## rhombohedral Sr2AsBr [R-3m]
vdW-DF-cx results
formation energy from the elements: -1.7 eV per atom

## tetragonal Sr2BeN2 [I4/mmm]
LDA results
volume per atom: 16 Å^3/atom

## SnGeBi2Te5 [R3m], +1.6% uniaxial strain along [1-100]
r2SCAN+rVV10 results
volume per atom: 33 Å^3/atom

## tetragonal LiAg4Cl5 [I4/m]
SevenNet-l3i5 (machine-learned potential) results
formation energy from the elements: -0.7 eV per atom

## tetragonal InGaAl2P4 [P-42m]
r2SCAN results
static dielectric constant: 11

## monoclinic ScBiSb2Se2Te4 [Pm]
r2SCAN+D3(BJ) results
volume per atom: 31 Å^3/atom

## WC-type vanadium mononitride
PET-OMAD-S (machine-learned potential) results
elastic stiffness constant C44: 247.0 GPa
highest Γ-point phonon frequency of the simulation cell: 596.3 cm-1
Poisson's ratio νH in the Hill approximation: 0.173
vL (polycrystal): 10.04 km/s
polycrystalline transverse sound velocity: 6.312 km/s
Debye temperature from elastic constants: 1021 K
lab value: VN (Fm-3m): Poisson's ratio 0.256 (film, VRH average of measured elastic constants); VN (NaCl type, Fm-3m): Debye temperature 527 K (298 K, diffraction, X-ray Debye-Waller factors)

## orthorhombic hafnium germanate [Cmmm]
DD-r2SCANH results
computed direct gap Eg,dir: 4.207 eV

## NbTaCr [Imma]
PBEsol results
lowest zone-center optical phonon frequency (negative if imaginary): 95.34 cm-1

## hexagonal trilithium phosphide [P6_3/mmc]
LDA results
computed bandgap: 1.0 eV

## argutite (germanium oxide), +3% [001]/[110] shear strain
PBEsol results
energy relative to the unstrained structure: 3.756 meV/atom
shear stress: 4.256 GPa

## rhombohedral TaW6 [R-3m]
PBEsol results
remark: without LO-TO splitting
highest Γ-point phonon frequency: 202 cm-1

## Zn3PCl3 [Pm]
PBEsol results
directionally averaged hole effective mass (harmonic mean): 0.387 m_0
GH: 13.82 GPa
Hill-averaged Young's modulus: 35.81 GPa
Poisson's ratio νH in the Hill approximation: 0.295
vL (polycrystal): 3.781 km/s

## hexagonal vanadium(II) sulfide [P-6m2]
LDA results
formation energy from the elements: -1.2 eV per atom
lab value: VS (phase not stated): formation enthalpy -45 kcal/mol (298 K)

## orthorhombic InAl2BSb4 [Amm2]
LDA results
density of states N(E) averaged over approximately EF ± 0.2 eV: 0.055 states/eV per atom

## monoclinic MgCd2PbSSe3 [Pm], with the lattice vectors of MgCd2HgSSe3
HSE06 results
⟨dNN⟩: 2.535 angstrom
average nearest-neighbor distance at the 4-coordinate Pb site: 2.790 angstrom